{"compound": "MgSnGe2O4", "space_group": "Cm", "method": "rev-vdW-DF2", "calculated minimum direct band gap [eV]": 1.476}
{"compound": "CaSnPbCl₆", "space_group": "P312", "system": "(0001) in-plane biaxial strain of +1.2%", "method": "HSE06@PBE", "calculated minimum direct band gap [eV]": 3.677}
{"compound": "rhombohedral BiAlO₃", "system": "under 2.5 GPa", "method": "PBE", "calculated minimum direct band gap [eV]": 2.781}
{"compound": "ordered PbZr₀.₅Ti₀.₅O₃", "space_group": "Amm2", "system": "ε = +2% along [100], all other strain components zero", "method": "PBE0", "calculated minimum direct band gap [eV]": 3.989}
{"compound": "InGaAl₄As₆", "space_group": "C222", "system": "(001) in-plane biaxial strain of +1.2%", "method": "LDA", "calculated minimum direct band gap [eV]": 0.925}
{"compound": "m-ZrO₂", "system": "+2.4% shear deformation between [010] and [001]", "method": "PBE", "calculated minimum direct band gap [eV]": 3.687, "measured": "unstrained ZrO2 (monoclinic, P21/c): smallest direct gap 5.3 eV (electron energy loss spectroscopy)"}
{"compound": "SnSe₂", "space_group": "Ibam", "method": "PBEsol+D3", "calculated minimum direct band gap [eV]": 1.476, "measured": "SnSe2 (CdI2 type, P-3m1): smallest direct gap 1.62 eV (single crystal, 300 K, forbidden direct transitions, optical absorption edge)"}
{"compound": "3C-AlN", "system": "(111) in-plane biaxial strain of +2%", "method": "HSE06", "calculated minimum direct band gap [eV]": 5.236, "measured": "AlN (F-43m): smallest direct gap 5.93 eV (film, spectroscopic ellipsometry)"}
{"compound": "ZnGeN₂", "space_group": "R-3m", "method": "PBE+D3(BJ)", "calculated minimum direct band gap [eV]": 1.111, "measured": "ZnGeN2 (Pna21): band gap 3.4 eV (direct)"}
{"compound": "Au₂S", "space_group": "Cmcm", "method": "HSE06+D4", "calculated minimum direct band gap [eV]": 1.532}
{"compound": "ordered MoS₀.₅Se₁.₅", "space_group": "P-3m1", "system": "(0001) in-plane biaxial strain of +1.6%", "method": "PBE+D3(BJ)", "calculated minimum direct band gap [eV]": 1.279}
{"compound": "Hf₂ZrSe₆", "space_group": "P-3m1", "method": "r²SCAN+rVV10", "calculated minimum direct band gap [eV]": 1.268}
{"compound": "ordered Li₃P₀.₅As₀.₅", "space_group": "P-6m2", "system": "(10-10) in-plane biaxial strain of +4.5%", "method": "PBEsol", "calculated minimum direct band gap [eV]": 1.371}
{"compound": "SnCdTe₂", "space_group": "R3m", "system": "+1.5% shear deformation between [1-100] and [11-20]", "method": "optB88-vdW", "calculated minimum direct band gap [eV]": 0.483}
{"compound": "ordered InSe₀.₅S₀.₅", "space_group": "Pm", "method": "PBE+D3(BJ)", "calculated minimum direct band gap [eV]": 0.519}
{"compound": "ordered Si₀.₇₅Ge₀.₂₅O₂", "space_group": "R-3", "method": "HSE06@PBE", "calculated minimum direct band gap [eV]": 4.700}
{"compound": "KLaTi₂O₆", "space_group": "Amm2", "system": "(001) in-plane biaxial strain of -2%", "method": "vdW-DF-C09", "calculated minimum direct band gap [eV]": 1.991}
{"compound": "HfO2", "space_group": "P42/nmc", "system": "+1.5% biaxial strain in the (001) plane", "method": "r2SCAN", "calculated minimum direct band gap [eV]": 4.613, "measured": "unstrained HfO2 (phase not stated): smallest direct gap 5.9 eV"}
{"compound": "ordered W₀.₅Mo₀.₅S₁.₂₅Se₀.₇₅", "space_group": "P3m1", "system": "(0001) in-plane biaxial strain of -3%", "method": "GFN1-xTB (tight binding)", "remark": "doubtful: it relaxed to a cell whose proportions differ from the given one's by over 8%", "calculated minimum direct band gap [eV]": 0.430}
{"compound": "ordered Sn₀.₇₅Si₀.₂₅C", "space_group": "P-43m", "system": "(001) in-plane biaxial strain of -0.8%", "method": "HSE06@PBE", "calculated minimum direct band gap [eV]": 2.404}
{"compound": "H₂GeMoO₆", "space_group": "R-3", "method": "PBE", "calculated minimum direct band gap [eV]": 1.717}
{"compound": "ScVCl8", "space_group": "P2", "system": "on the lattice of ScNbCl8", "method": "PBE+D3(BJ)", "calculated minimum direct band gap [eV]": 0.558}
{"compound": "SnGe3Si2N8", "space_group": "Pm", "method": "PBEsol", "calculated minimum direct band gap [eV]": 2.192}
{"compound": "ordered CdS₀.₅Se₀.₅", "space_group": "P-4m2", "method": "PBE+U", "calculated minimum direct band gap [eV]": 0.699}